PBE predicts that a sheet of SnPb3S2Se2 has a lattice constant a of 4.416 Å, a lattice constant b of 8.570 Å, a mean distance to the nearest neighbour of 2.739 Å, a height between the outermost atoms of 2.841 Å and a mean distance from S to its 3 nearest neighbours of 2.777 Å.
PBE predicts that ordered Ge0.75Si0.25O2 [P2/m] has a lattice constant a of 4.422 Å, a lattice constant b of 2.860 Å and a lattice constant c of 8.869 Å.
PBEsol predicts that Zn_{Al} in NiAl2 [I4/mmm] (substituted fraction x = 1/18) has a lattice constant a of 3.117 Å, a lattice constant c of 8.052 Å, a mean distance from the doped site to its 10 nearest neighbours of 2.622 Å and a change in volume per atom of -0.654 %.
PBEsol predicts that Hf_{Ta} (site 2 of 2) in Ti2NbTa2C5 [R3m] (Hf doping level: 25%) has a lattice constant a of 3.120 Å, a lattice constant c of 38.07 Å, a mean distance from the doped site to its 6 nearest neighbours of 2.261 Å and a change in volume per atom of 1.096 %.
PBEsol gives a (11-20) film of ordered Mg0.5Zn0.5Se (around 8 Å thick, {110} surface in the parent cubic setting) a lattice constant a of 7.074 Å, a lattice constant b of 7.114 Å, a mean distance to the nearest neighbour of 2.433 Å and a height between the outermost atoms of 6.717 Å.
r2SCAN predicts that Sb_{Si} (next to 4 Co and 6 Ni) in CoNi3Si2 [Pmc21] (substituted fraction x = 1/8) has a lattice constant a of 3.693 Å, a lattice constant b of 7.081 Å, a lattice constant c of 5.050 Å, a mean distance from the doped site to its 10 nearest neighbours of 2.512 Å and a change in volume per atom of 3.980 %.
PBE gives Si_{Ga} in In5GaP5Sb [P3m1] (substituted fraction x = 1/4) a lattice constant a of 4.244 Å, a lattice constant c of 20.80 Å, a mean distance from the doped site to its 4 nearest neighbours of 2.391 Å and a change in volume per atom of -0.077 %.
PBEsol predicts that Hf2Al [I4/mcm] has a lattice constant a of 6.748 Å, a lattice constant c of 5.205 Å, a density of 10.76 g/cm³, a mean distance to the nearest neighbour of 2.785 Å and a mean distance from Al to its 10 nearest neighbours of 2.822 Å. Experimentally, it has a = 6.776, c = 5.372 Å and a density of 10.283 g/cm³ (X-ray).
PBEsol gives As_{P} (next to 4 Ir, 2 Ru and 3 Sc) in Sc3RuIr2P3 [Amm2] (As doping level: 16.7%) a lattice constant a of 3.852 Å, a lattice constant b of 11.00 Å, a lattice constant c of 6.353 Å, a mean distance from the doped site to its 9 nearest neighbours of 2.598 Å and a change in volume per atom of 1.626 %.
PBE predicts that Mo2Ag2Cu [I4mm] has a lattice constant a of 2.697 Å and a lattice constant c of 21.43 Å.
PBE+D3(BJ) predicts that Pt3S2Se4 [C2/m] has a lattice constant a of 19.25 Å, a lattice constant b of 3.709 Å, a lattice constant c of 4.790 Å, a density of 9.375 g/cm³, a mean distance to the nearest neighbour of 2.462 Å and a β of the conventional cell of 90.08 °.
rev-vdW-DF2 gives GeSb2Se4 [R3m] a lattice constant a of 4.017 Å, a lattice constant c of 38.94 Å, a density of 5.786 g/cm³, a mean distance to the nearest neighbour of 2.785 Å and a mean spacing of the layers of 12.98 Å.
PBEsol predicts that ZrC (zirconium carbide) [I4/mmm] has a lattice constant a of 3.303 Å, a lattice constant c of 4.671 Å, a density of 6.726 g/cm³, a mean distance to the nearest neighbour of 2.335 Å and a mean distance from Zr to its 6 nearest neighbours of 2.336 Å. As measured, ZrC (Fm-3m) has a density of 6730 kg/m³.
PBEsol predicts that Al_{Co} in CoNi2S4 [Fddd] (substituted fraction x = 1/4) has a lattice constant a of 9.334 Å, a lattice constant b of 9.334 Å, a lattice constant c of 9.346 Å, a mean distance from the doped site to its 4 nearest neighbours of 2.244 Å and a change in volume per atom of 3.182 %.
PBE gives N substituting for O (site 4 of 6) in Mg3GaAlO6 [R3m] (1 in 24) a lattice constant a of 3.215 Å, a lattice constant c of 41.35 Å, a mean distance from the doped site to its 3 nearest neighbours of 1.858 Å and a change in volume per atom of 0.425 %.
rev-vdW-DF2 gives Sn2Ge2SSe3 [Pm] a lattice constant a of 4.367 Å, a lattice constant b of 4.015 Å, a lattice constant c of 11.37 Å, a density of 5.428 g/cm³, a mean distance to the nearest neighbour of 2.606 Å and a β of the conventional cell of 90.98 °.
PBE predicts that Nb_{Ti} (site 2 of 2) in ordered Hf0.25Ti0.75O2 [P-4m2] (Nb doping level: 8.33%) has a lattice constant a of 3.869 Å, a lattice constant c of 9.929 Å, a mean distance from the doped site to its 6 nearest neighbours of 1.993 Å and a change in volume per atom of 0.864 %.
PBEsol predicts that TaNbO3 [Cm] has a lattice constant a of 11.68 Å, a lattice constant b of 2.819 Å, a lattice constant c of 7.462 Å, a density of 9.450 g/cm³, a mean distance to the nearest neighbour of 2.075 Å and a β of the conventional cell of 112.9 °.
PBEsol gives Ga_{Sn} (site 2 of 2) in ordered Sn0.75Ge0.25O2 [P2/m] (substituted fraction x = 1/6) a lattice constant a of 4.660 Å, a lattice constant b of 3.111 Å, a lattice constant c of 9.359 Å, a mean distance from the doped site to its 6 nearest neighbours of 1.990 Å and a change in volume per atom of -1.664 %.
PBE predicts that Ti2HgC2 [P4mm] has a lattice constant a of 4.009 Å and a lattice constant c of 5.352 Å.
r2SCAN predicts that Cd4Zn2S3Se3 [P3m1] has a lattice constant a of 4.121 Å and a lattice constant c of 20.46 Å.
PBE gives B20 cobalt monosilicide [P213] a lattice constant a of 4.430 Å. As measured, it has a = 4.443 Å (FeSi type (B20)).
PBEsol predicts that ordered Sn0.75Si0.25 [P3m1] has a lattice constant a of 4.402 Å, a lattice constant c of 7.293 Å, a density of 5.214 g/cm³, a mean distance to the nearest neighbour of 2.657 Å and a shortest distance between two atoms other than H of 2.603 Å.
r2SCAN predicts that Si8CGe7 [P1] has a lattice constant a of 5.386 Å, a lattice constant b of 6.584 Å and a lattice constant c of 10.09 Å.
PBEsol gives a sheet of Ga3Te2Se a lattice constant a of 3.970 Å, a lattice constant b of 22.98 Å and a height between the outermost atoms of 5.506 Å.
PBE predicts that NiMoP2 [P63/mmc] has a lattice constant a of 3.350 Å, a lattice constant c of 11.17 Å, a density of 6.625 g/cm³, a mean distance to the nearest neighbour of 2.348 Å and a shortest distance between two atoms of 2.307 Å.
PBEsol gives a sheet of WTe2 (tungsten ditelluride) (remark: doubtful) a lattice constant a of 3.445 Å and a lattice constant b of 6.244 Å.
PBE predicts that P_{N} in wurtzite gallium nitride [P63mc] (substituted fraction x = 1/18) has a lattice constant a of 3.255 Å, a lattice constant c of 5.312 Å, a mean distance from the doped site to its 4 nearest neighbours of 2.228 Å and a change in volume per atom of 3.489 %.
PBE+D3(BJ) predicts that gray selenium (Se) has a lattice constant a of 4.044 Å and a lattice constant c of 5.135 Å. In the lab, it shows a = 4.36 Å (hexagonal, 298 K).
PBEsol predicts that ordered Ga0.5Al0.5N [Pmn21] has a lattice constant a of 3.146 Å, a lattice constant b of 5.447 Å, a lattice constant c of 5.093 Å, a density of 4.745 g/cm³, a mean distance to the nearest neighbour of 1.902 Å and a shortest distance between two atoms of 1.886 Å.
PBEsol gives Cr3Fe4 [C2/m] a lattice constant a of 8.365 Å, a lattice constant b of 3.988 Å, a lattice constant c of 4.640 Å, a density of 8.206 g/cm³, a mean distance to the nearest neighbour of 2.383 Å and a β of the conventional cell of 97.29 °.
PBE predicts that As substituting for Si (site 1 of 8) in Ti7PtSi8 [Pm] (1 in 16) has a lattice constant a of 6.503 Å, a lattice constant b of 3.691 Å, a lattice constant c of 10.03 Å, a mean distance from the doped site to its 9 nearest neighbours of 2.660 Å and a change in volume per atom of 0.985 %.